Simulation summary

formula; space group; functional; remark; atomic volume [Å³ per atom]; observed
sodium lithium niobium oxide NaLiNb2O6; C2/c, no. 15; DFT (PBEsol); -; 13.1; -
diamond cubic Si; Fd-3m, no. 227; PET-MAD-S 1.6 (machine-learned potential); -; 20.2; volume 20.02 Å³/atom (298 K, diffraction)
SnSi7Ge8; F-43m, no. 216; DFT-LDA; -; 21.6; -
lithium aluminum gallium oxide Li3Al2GaO6; C2/m, no. 12; DFT (PBEsol); -; 8.3; -
WSiGe; P3212, no. 153; DFT (PBEsol); -; 14.1; -
barium calcium tungsten oxide Ba2CaWO6; I4/m, no. 87; r2SCAN meta-GGA; -; 14.8; volume 14.76 Å³/atom (diffraction)
anatase-type SnO2; I41/amd, no. 141; SevenNet-0 (machine-learned potential); -; 14.2; SnO2 (P42/mnm): volume 11.92 Å³/atom (diffraction)
Y2C2IBr; Cm, no. 8; PBE+D3(BJ); -; 22.6; -
zirconium hafnium titanium oxide ZrHfTi2O8; Pm, no. 6; DFT (PBE); -; 19.0; -
indium aluminum gallium phosphide InAlGa2P4; Cm, no. 8; SevenNet-l3i5 (machine-learned potential); -; 22.2; -
AlGa3AsP2Sb; Pmm2, no. 25; PET-OMat-S (machine-learned potential); -; 23.6; -
indium gallium aluminum antimonide In2Ga2AlSb5; C2221, no. 20; r2SCAN meta-GGA; -; 31.5; -
In3ZnSe3S; Pm-3m, no. 221; DFT-LDA; -; 21.7; -
Al12As9Sb2P; Pm, no. 6; GFN1-xTB (tight binding); -; 22.1; -
RhCo intermetallic; R-3m, no. 166; DFT (PBEsol); -; 12.3; -
tantalum tungsten selenide TaWSe4; Pmmn, no. 59; PBE+D3(BJ); -; 20.5; -
Pt2GeSi; P21/m, no. 11; DFT (PBE); -; 16.2; -
NiFe2NO; I4mm, no. 107; PET-OMat-S (machine-learned potential); doubtful: it relaxed to a cell whose proportions differ from the given one's by over 8%; 11.4; -
Li; Im-3m; PET-MAD-S 1.6 (machine-learned potential); -; 21.4; volume 21.61 Å³/atom (293 K, diffraction)
rutile VO2; P42/mnm; DFT-LDA; -; 9.3; volume 9.77 Å³/atom (diffraction)
magnesium cadmium oxide MgCd3O4; P-43m, no. 215; MACE-MPA-0 (machine-learned potential); -; 15.7; -
InBi2SbS2Te4; Pm, no. 6; r²SCAN+rVV10; -; 30.7; -
AlIn2P2As; Cm, no. 8; revPBE+D3(BJ); -; 24.2; -
Ni2SSe; P-6m2; DFT (PBE); -; 14.5; -